When SrNi3 in R-3m is calculated with DFT (LDA), the density of states within about 0.2 eV of the Fermi level is 0.976 states/eV per atom and the mean Fermi velocity is 2.745 10⁵ m/s.

We ran SevenNet-0 (machine-learned potential) on InGeAlTe3 in P3m1, No. 156 (remark: without LO-TO splitting) and found that its highest zone-center phonon is 229 cm⁻¹.

When ordered Ca2Mg0.5Zn0.5PAs in Cm, No. 8 is calculated with DFT-r2SCAN, the static dielectric constant is 15.5.

We ran r2SCAN+rVV10 on ordered BeSn0.5Si0.5P2 in I-4, No. 82 and found that its volume is 18.1 Å³ per atom.

When 1T-manganese diselenide in P-3m1, No. 164 (+0.75% biaxial strain in the (0001) plane) is calculated with DFT-r2SCAN, the density of states within about 0.2 eV of the Fermi level is 0.282 states/eV per atom, the mean Fermi velocity is 4.597 10⁵ m/s, the spin polarisation near the Fermi level is 79.00 % and the largest spin moment on one atom is 3.459 μB. Measurements on unstrained MnSe2 (cubic, Pa-3) find an ordered moment of 5 μB (for Mn, 4.2 K).

We ran rVV10 on WTiS2Se2 in R3m and found that its formation energy is -0.89 eV per atom.

We ran r2SCAN+D3(BJ)-ATM on Zn2HgO3 in R-3m, No. 166 and found that its volume is 11.9 Å³ per atom.

When V2AlZn5 in C222, No. 21 is calculated with MACE-MPA-0 (machine-learned potential), the volume is 14.5 Å³ per atom.

We ran DFT-PBEsol on Dy2CuAu in Fm-3m, No. 225 and found that its lattice constant a is 6.993 Å, its density is 11.37 g/cm³, its mean distance to the nearest neighbour is 3.028 Å, its shortest distance from Au to its first shell of neighbours is 3.028 Å and its longest distance from Au to its first shell of neighbours is 3.028 Å.

When Ti3W3Ge2Si in P-62m, No. 189 is calculated with TPSS, the density of states within about 0.4 eV of the Fermi level is 0.729 states/eV per atom.

When VPt2S6 in C2/m, No. 12 (on the lattice of SnPt2S6) is calculated with r2SCAN+D3(BJ), the mean distance to the nearest neighbour is 2.405 Å and the mean distance from the V site to its 6 nearest neighbours is 2.426 Å.

When Ni5SbTe2 in I4/mmm is calculated with DFT-HSE06 (remark: doubtful: it includes the strain energy of another functional's geometry), the formation energy is -0.23 eV per atom.

When Zr3Au3Cu2 in P-62m, No. 189 is calculated with DFT-r2SCAN, the volume is 18.0 Å³ per atom.

When In4Sb3Se in Pmm2, No. 25 is calculated with SevenNet-l3i5 (machine-learned potential) (remark: without LO-TO splitting), the highest zone-center phonon is 127 cm⁻¹.

When Ir2CuZn in P4mm, No. 99 is calculated with DFT-HSE06, the elastic Debye temperature is 352.2 K.

We ran DFT-r2SCAN on Cd4MgZnSe5Te in Cm, No. 8 (-3% biaxial strain in the (001) plane) and found that its energy relative to the unstrained cell is 10.86 meV/atom and its mean in-plane stress, positive in tension is -2.088 GPa.

We ran HSE12s on Ta2NbSn3Se6 in P-62m, No. 189 and found that its volume is 23.4 Å³ per atom.

We ran vdW-DF2 on copper aluminum dioxide in I-42d, No. 122 and found that its density of states within about 0.4 eV of the Fermi level is 0.760 states/eV per atom.

When Pt2CuGa in P4/mmm, No. 123 is calculated with DFT-r2SCAN, the resistivity times mean free path, ρλ (in the basal plane) is 23.81 10⁻¹⁶ Ω m² and the resistivity times mean free path, ρλ (along c) is 16.30 10⁻¹⁶ Ω m².

We ran r2SCAN+D3(BJ)-ATM on Cs2NaInH6 in Fm-3m, No. 225 (at 1.5 GPa) and found that its static dielectric constant is 8.7.

When zinc orthosilicate in I-42m, No. 121 (+0.5% uniaxial strain along [001]) is calculated with PBEsol on HSE06 bands + SOC, the electron mobility at 300 K (mean over directions) is 91.26 cm²/(V s), the electron mobility at 300 K (along the stress) is 92.97 cm²/(V s) and the electron mobility at 300 K (across the stress, on average) is 90.40 cm²/(V s).

We ran r2SCAN0 on antimonic oxide in C2/c, No. 15 and found that its volume is 11.2 Å³ per atom. In experiments on it, the volume is 11.37 Å³/atom (diffraction).

When Ti2CSi in Imm2, No. 44 is calculated with r2SCAN+rVV10+SOC, the volume is 12.2 Å³ per atom.

We ran DFT-PBEsol on lutetium vanadate in Cmcm, No. 63 and found that its static dielectric constant is 12.2.

We ran HISS on Sr2TiPbO6 in C2/m (remark: doubtful) and found that its hole mass (harmonic mean over directions) is 0.657 m_e.

We ran DFT-r2SCAN on Pb2Sn2HgS5 in Cm, No. 8 (+0.75% biaxial strain in the (010) plane) (remark: without LO-TO splitting) and found that its highest zone-center phonon is 326 cm⁻¹.

We ran DFT-r2SCAN on La2InCd in P4/mmm, No. 123 (remark: without LO-TO splitting) and found that its highest zone-center phonon is 102 cm⁻¹.

When Ba3CaSbTe2Cl in Immm is calculated with DFT-PBEsol, the electron effective mass is 0.37 electron masses.

When Al3In3SbAs5 in Cm, No. 8 is calculated with optB86b-vdW (remark: doubtful: it includes the strain energy of another functional's geometry), the formation energy is -0.11 eV per atom.

When Ta2GaB in P6_3/mmc, No. 194 is calculated with DFT-r2SCAN, the formation energy is -0.54 eV per atom.

We ran r2SCAN-L on LaNi2Ga in P6_3/mmc, No. 194 and found that its density of states within about 0.2 eV of the Fermi level is 0.709 states/eV per atom.

When lithium hexafluorotitanate in P-31m, No. 162 is calculated with DFT-PBEsol, the shear modulus (Hill average) is 39.23 GPa, the Young's modulus (Hill average) is 97.01 GPa, the elastic constant C11 is 104.0 GPa, the elastic constant C12 is 30.47 GPa and the elastic constant C13 is 39.97 GPa.